Computed values

- TlBi2 (P6/mmm): r²SCAN (remark: without dispersion, so weakly bound layers or chains may lie too far apart; the lattice has imaginary phonons at 295 K in one or more functionals) lattice constant a 5.728 Å, lattice constant c 3.382 Å; vs experiment: a = 5.68, c = 3.37 Å (hexagonal AlB2-type, powder XRD)
- (Mg, Hf)-codoped w-AlN with Mg on 8.33% and Hf on 8.33% of cation sites, stress-free, one quasi-random Al40Mg4Hf4N48 cell: r²SCAN (remark: not checked against measurements) lattice constant a 3.175 Å, lattice constant c 5.008 Å
- polar orthorhombic (Pca21) HfO2 with Mg on 3.12% of the cation sites and compensating vacancies on 1.56% of the O sites, (001) film at -1% biaxial strain, one quasi-random Hf31MgO63 cell: r²SCAN (remark: not checked against measurements) lattice constant a 5.187 Å, lattice constant b 4.977 Å, lattice constant c 5.101 Å
- rs-Al0.67Sc0.33N doped with 12.5 cat.% Be and compensated by V_N on 4.17% of the N sites, stress-free, one quasi-random Al26Sc16Be6N46 cell: PBEsol (remark: not checked against measurements) lattice constant a 4.221 Å
- (11-20)-plane 180° domain wall of wz-Al0.833Sc0.167N, the armchair inversion boundary, one random arrangement of 240 sites: r2SCAN+rVV10 lattice constant a (of a single domain) 3.180 Å, lattice constant c (of a single domain) 5.001 Å
- YCoC2 (Amm2), axes a < b < c: RPBE lattice constant a 3.619 Å, lattice constant b 4.528 Å, lattice constant c 6.019 Å; vs experiment: a = 3.54, b = 4.52, c = 6.03 Å (on the paper's own axes)
- rs-GaN doped with 6.25 cat.% Mg and compensated by V_N on 2.08% of the N sites, stress-free, one quasi-random Ga45Mg3N47 cell: PBEsol (remark: not checked against measurements) lattice constant a 4.233 Å
- Y3ReB7 (Cmcm), axes a < c < b: r²SCAN lattice constant a 3.540 Å, lattice constant b 15.809 Å, lattice constant c 9.355 Å; vs experiment: a = 3.525, b = 15.8, c = 9.366 Å (diffraction, on the paper's own axes)
- rock-salt MgO with 8 Be for Mg in 16 formula units, one quasi-random cell, stress-free, space group P1, pseudocubic axes a ≤ b ≤ c: PBEsol (remark: not checked against measurements; the rock-salt cell is probably only metastable) lattice constant a 4.091 Å, lattice constant b 4.096 Å, lattice constant c 4.297 Å, volume per formula unit 17.96 Å³, largest deviation of a cell angle from 90° 3.5 degrees
- GaN in the flat-layer P6_3/mmc-type hexagonal structure (planarity imposed), cation sites 18.8% occupied by Hf and 6.25% vacant for charge neutrality, stress-free, one quasi-random Ga36Hf9N48 cell: r2SCAN+rVV10 (remark: not checked against measurements) lattice constant a 3.386 Å, lattice constant c 4.642 Å
- wurtzite GaN with Sc on 8.33% of the cation sites, (0001) film at +3% biaxial strain, one quasi-random Ga44Sc4N48 cell: LDA (remark: not checked against measurements) lattice constant a 3.275 Å, lattice constant c 5.054 Å
- zinc blende GaN with Zn on 25% of the cation sites and Ti on 25% of the cation sites, stress-free, one quasi-random Ga24Zn12Ti12N48 cell: r²SCAN (remark: not checked against measurements) lattice constant a 4.545 Å
- rock salt AlN with Mg on 25% of the cation sites and Mo on 8.33% of the cation sites, stress-free, one quasi-random Al32Mg12Mo4N48 cell: PBEsol (remark: not checked against measurements) lattice constant a 4.145 Å
- L12 NbZn3 (Pm-3m): RPBE lattice constant a 3.975 Å; vs experiment: a = 3.934 Å (diffraction)
- rutile TiO2 with 1 Ge for Ti in 8 formula units, (101) film clamped to the lattice of SnO2, space group P1, the ideal rutile cell's axes: LDA (remark: not checked against measurements) lattice constant a 4.706 Å, lattice constant b 4.724 Å, lattice constant c 2.894 Å, volume per formula unit 32.08 Å³, largest deviation of a cell angle from 90° 4.2 degrees
- Li2AgGe (R-3m): r²SCAN lattice constant a (hexagonal axes) 4.444 Å, lattice constant c (hexagonal axes) 42.688 Å